Dy2CuAg (Fm-3m) by PBEsol → atomic volume 21.3 A^3/atom
SrSnN2 (R-3m) by r2SCAN+rVV10 → atomic volume 14.3 A^3/atom
SrHf3S6 (C2/m) by r2SCAN+rVV10 → atomic volume 23.7 A^3/atom
B1 CaO by r²SCAN → atomic volume 13.8 A^3/atom; vs measured: volume 13.92 Å³/atom (298 K, diffraction)
Na4B5C5 (Ima2) by r²SCAN → atomic volume 10.2 A^3/atom
CaHf2O5 (P2_1/c) by r²SCAN → atomic volume 11.1 A^3/atom
ScW2C3 (R-3m) by r²SCAN → atomic volume 10.8 A^3/atom
Na3MgHgSbO6 (C2) by r²SCAN → atomic volume 12.1 A^3/atom